Simulation summary

Calculations on InAl2As2Sb [Cm] with DFT-PBEsol yield a cell volume per atom of 26.5 A^3/atom.

With DFT-PBEsol, we obtain for MgZn2O3 [Immm] (remark: without LO-TO splitting) a highest-frequency Γ mode without LO–TO splitting of 464 cm^-1.

With WC, we obtain for SrAl2Te4 [I422] a cell volume per atom of 32.3 A^3/atom.

With PET-MAD-S 1.6 (machine-learned potential), we obtain for CdHg3SSe3 [Pm] a cell volume per atom of 28.6 A^3/atom.

Calculations on CrB-type niobium monoboride (+0.8% biaxial strain in the (001) plane) with DFT-r2SCAN yield an a of 3.325 angstrom, a cell parameter along the b axis of 8.814 angstrom, a unit-cell parameter c of 3.154 angstrom, a theoretical density of 7.454 g/cm³, a mean nearest-neighbour (NN) spacing of 2.147 angstrom and a minimum first-shell distance around B of 1.876 angstrom. When NbB (Cmcm) is measured, a = 3.297, b = 8.722, c = 3.165 Å (on the paper's own axes). When unstrained NbB (Cmcm) is measured, the density is 7.5 g/cm³ (theoretical (X-ray) density).

With DFT-PBEsol, we obtain for Cd5S4Te [R3m] a frequency of the lowest Γ-point optical mode (negative values denote imaginary frequencies) of 21.98 cm^-1, a lattice thermal conductivity at 300 K, averaged over x, y and z of 3.786 W/m-K, a lattice contribution to the thermal conductivity normal to the c axis at 300 K of 4.541 W/m-K and a lattice thermal conductivity (κ_xx + κ_yy + κ_zz)/3 at 300 K with one isotope per element of 3.884 W/m-K.

With DFT-PBEsol, we obtain for MgCd2ZnO4 [P3m1] (remark: without LO-TO splitting) a highest-frequency Γ mode without LO–TO splitting of 571 cm^-1.

With MACE-MPA-0 (machine-learned potential), we obtain for CaRhP [I4_1md] (remark: without LO-TO splitting) a highest-frequency Γ mode without LO–TO splitting of 299 cm^-1.